Calculated properties

When MgCN2 [R-3m] (-3% uniaxial strain along [11-20], other dimensions held) is calculated with DD-r²SCANH, the calculated smallest direct gap is 7.329 eV.

We ran HSE06 on hexagonal VLiTe2 [#194] (constrained to the LiNbTe2 lattice) (remark: without LO-TO splitting) and found that its highest zone-center phonon is 314 cm-1.

We ran HSE06 on Ag2ZnSnS4 [I-42m] (+1% biaxial strain in the (110) plane, other dimensions held) and found that its calculated smallest direct gap is 1.367 eV, its energy relative to the unstrained cell is 1.928 meV/atom and its mean in-plane stress, positive in tension is 1.300 GPa.

When tetragonal GaAg5Ca [#119] is calculated with r2SCAN, the density of states within about 0.2 eV of the Fermi level is 0.356 states/eV per atom.

We ran r2SCAN on tetragonal CoRbSe2 [#119] and found that its calculated band gap is 0.00 eV.

We ran PBEsol+DMFT on orthorhombic Pb4Fe2RuIrSr2 [#21] and found that its calculated band gap is 0.00 eV.

When tetragonal PtRu [#129] is calculated with LDA, the volume is 13.8 Å³/atom.

We ran HSE06 on rutile MoO2 and found that its density of states within about 0.2 eV of the Fermi level is 0.073 states/eV per atom, its spin polarisation near the Fermi level is 100 % and its largest spin moment on one atom is 1.354 μB.

When delta′-NbN [#194] is calculated with PBEsol, the bulk modulus is 343 GPa. When NbN (hexagonal epsilon-NbN, P63/mmc) is measured, the bulk modulus is 373.3 GPa (ceramic, 300 K, ultrasonic interferometry).

We ran LDA on monoclinic HgCu2GeSSe3 [#8] and found that its calculated band gap is 0.00 eV.

When tetragonal ZnCdMg2O4 [#115] is calculated with TM, the formation energy is -1.94 eV/atom.

We ran MACE-MPA-0 (machine-learned potential) on orthorhombic CdCa2O3 [#71] and found that its volume is 13.9 Å³/atom.

When orthorhombic TlKS3 [#36] is calculated with HSE06, the calculated band gap is 1.70 eV.

We ran MS2 on cubic AuSr2Sb [#225] and found that its calculated smallest direct gap is 0.760 eV.

When orthorhombic AgNa2Cl3 [#71] (under biaxial strain of +1% in the (001) plane) is calculated with HSE06, the calculated smallest direct gap is 4.477 eV, the energy relative to the unstrained cell is 0.660 meV/atom and the mean in-plane stress, positive in tension is 0.469 GPa.

When rhombohedral NbKO3 [#160] (under biaxial strain of -1% in the (0001) plane) is calculated with r2SCAN (remark: without LO-TO splitting), the highest zone-center phonon is 600 cm-1. When unstrained NbKO3 (R3m) is measured, the highest zone-centre phonon is 600 cm⁻¹ (A1(TO) frequency).

We ran LDA on KAgBiCl6 [C2] and found that its calculated band gap is 0.00 eV.

We ran RPA@r²SCAN on monoclinic WYN3 [#11] (remark: doubtful: it includes the strain energy of another functional's geometry) and found that its formation energy is -0.99 eV/atom.

When cubic RuTaLiSi [#216] is calculated with SCAN, the volume is 13.3 Å³/atom.

We ran HSE06 on tetragonal BaTeS2 [#99] and found that its volume is 28.4 Å³/atom.

We ran HSE06 on tetragonal SbAsO4 [#88] (remark: doubtful: two programs disagree under PBEsol) and found that its lattice constant c is 11.49 Å.

We ran MACE-MPA-0 (machine-learned potential) on cubic Sc6Ca4O13 [#217] and found that its lowest optical phonon at the zone centre (negative if imaginary) is 64.02 cm⁻¹.

When monoclinic AgBSe2 [#9] (at a pressure of 4 GPa) is calculated with r2SCAN, the volume is 19.9 Å³/atom.

When CaVZnF6 [P312] (+3.6% biaxial strain in the (0001) plane) is calculated with LDA+U, the magnetic moment is 0.33 μB/atom.

When orthorhombic HfZrGe2O8 [#71] (at a pressure of 5 GPa) is calculated with PET-OMat-S (machine-learned potential), the lowest optical phonon at the zone centre (negative if imaginary) is -54.18 cm⁻¹.

When tetragonal Be3Fe [#123] (uniaxially strained by +0.8% along [110]) is calculated with PBEsol+DMFT (remark: not the ground state), the largest lasting moment of a d shell in the paramagnet is 0.801 μB, the largest instantaneous moment of a d shell is 1.680 μB and the mass enhancement of the quasiparticles is 2.384.

When tetragonal GaInCd3MgCa6 [#107] is calculated with N12, the density of states within about 0.4 eV of the Fermi level is 0.617 states/eV per atom.

When Al [Fm-3m] (-1.2% uniaxial strain along [111]) is calculated with PBEsol, the resistivity at 300 K is 2.3 μΩ cm. Experimentally, unstrained Al (Fm-3m) has a resistivity of 2.8 μΩ cm (bulk value).

When cubic MoCdSrBaO6 [#216] (constrained to the BaSrZnMoO6 lattice) is calculated with PBEsol, the lowest optical phonon at the zone centre (negative if imaginary) is -199.5 cm⁻¹, the mean electronic relative permittivity is 5.215, the long-wavelength refractive index (mean over directions) is 2.284 and the birefringence (extraordinary less ordinary index) is 0.000.

We ran HSE06 on cubic SnRuCo2 [#225] and found that its calculated band gap is 0.00 eV.

We ran PET-MAD-S 1.6 (machine-learned potential) on rhombohedral InCa2KI6 [#146] and found that its lowest optical phonon at the zone centre (negative if imaginary) is 29.84 cm⁻¹.

We ran PET-OMat-S (machine-learned potential) on rhombohedral AlGaN2 [#166] and found that its mean lattice thermal conductivity at 300 K is 13.69 W/(m K), its lattice thermal conductivity across the c axis at 300 K is 14.04 W/(m K), its lattice thermal conductivity along the c axis at 300 K is 12.97 W/(m K) and its mean lattice thermal conductivity at 300 K with a single isotope of each element is 13.75 W/(m K).